[GFN1-xTB (tight binding)] TiSe (titanium monoselenide) (space group #62), Sn-for-Ti substitution, dopant: Sn, 25% (remark: doubtful: it relaxed to a cell whose proportions differ from the given one's by over 8%): DOS near EF (about ±0.4 eV) = 2.370 states/eV per atom
[LDA] Zr3CN2 (space group P-3m1), Cl substituting for N, 1 in 8: DOS near EF (about ±0.4 eV) = 0.292 states/eV per atom
[r2SCAN] Si2CGe (space group P3m1): DOS near EF (about ±0.4 eV) = 0.159 states/eV per atom
[PBEsol] WMo5 (space group #123): DOS near EF (about ±0.4 eV) = 0.600 states/eV per atom
[LDA] CoCu2Al3 (space group #123), neutral Co-on-Al antisite (next to 6 Al and 8 Cu), 24 atoms/cell: DOS near EF (about ±0.4 eV) = 0.431 states/eV per atom, spin polarisation near the Fermi level = -2.81 %, net spin magnetisation per cell = 1.66 Bohr magnetons, largest local magnetic moment (spin contribution) = 0.427 Bohr magnetons
[LDA] RhNiAs (space group #129), neutral As-on-Rh antisite, 24 atoms/cell: DOS near EF (about ±0.4 eV) = 0.402 states/eV per atom
[r2SCAN] TaWMo (space group #107), neutral Ta-site vacancy, 27 atoms/cell: DOS near EF (about ±0.4 eV) = 0.608 states/eV per atom
[LAK] Hf3S2Se3Te (space group #156), neutral Te-site vacancy, 36 atoms/cell (remark: doubtful): DOS near EF (about ±0.4 eV) = 0.213 states/eV per atom
[AM05] Ti5Si3C (space group #193): DOS near EF (about ±0.4 eV) = 0.555 states/eV per atom
[SCAN] WTaS4 (space group #187): DOS near EF (about ±0.4 eV) = 0.324 states/eV per atom
[PBEsol] Mg2SnCdSe4 (space group #123), Cl-for-Se substitution (next to 4 Cd and 2 Mg), dopant: Cl, 12.5% (remark: doubtful): DOS near EF (about ±0.4 eV) = 0.169 states/eV per atom
[PBE] TaSiC2 (space group P3m1), V substituting for Ta (site 1 of 3), 11.1% V: DOS near EF (about ±0.4 eV) = 0.302 states/eV per atom
[PBEsol] ordered Ta0.5Nb0.5Co2 (space group #216): DOS near EF (about ±0.4 eV) = 1.440 states/eV per atom, spin polarisation near the Fermi level = -7.15 %, largest local magnetic moment (spin contribution) = 0.258 Bohr magnetons
[PBE] PtPdSi2 (space group #11), Ge-for-Si substitution (site 1 of 2), -3% biaxial strain in the (010) plane (indexed on the ordered cell), 1 in 16: DOS near EF (about ±0.4 eV) = 0.231 states/eV per atom
[LDA] Be2Cu (space group Fd-3m), Ni substituting for Cu, 1 in 8: DOS near EF (about ±0.4 eV) = 0.183 states/eV per atom
[r2SCAN] V2N3 (space group #164), Mo-for-vanadium substitution, on 1 of 14 sublattice sites: DOS near EF (about ±0.4 eV) = 0.453 states/eV per atom
[PBE] L10 NiFe (space group #123), with +0.75% equibiaxial strain applied parallel to (001): DOS near EF (about ±0.4 eV) = 0.736 states/eV per atom, spin polarisation near the Fermi level = -44.07 %, largest local magnetic moment (spin contribution) = 2.666 Bohr magnetons [observed: unstrained NiFe (alloy, Fm-3m): ordered moment 2.6 μB (for Fe, neutron diffuse scattering)]
[PBE] Mg3PSb (space group Cmme): DOS near EF (about ±0.4 eV) = 0.234 states/eV per atom
[r2SCAN+D3(BJ)] CsCl-type CaTl: DOS near EF (about ±0.4 eV) = 0.447 states/eV per atom
[TPSS] SrGa2 (space group P6/mmm), neutral Sr vacancy, 24-atom cell: DOS near EF (about ±0.4 eV) = 0.517 states/eV per atom
[SCAN] LaAu2 (space group #74), neutral H interstitial, 24 atoms/cell: DOS near EF (about ±0.4 eV) = 0.643 states/eV per atom
[BLYP] HfTaC2 (space group #123), N-for-C substitution (next to 2 Hf and 4 Ta), dopant: N, 25%: DOS near EF (about ±0.4 eV) = 0.308 states/eV per atom
[PBEsol] ordered Ta0.25Nb0.75C (space group #187): DOS near EF (about ±0.4 eV) = 0.396 states/eV per atom
[optB86b-vdW] PtCuAsS2 (space group #36), Sb-for-Pt substitution, on 1 of 6 sublattice sites: DOS near EF (about ±0.4 eV) = 0.228 states/eV per atom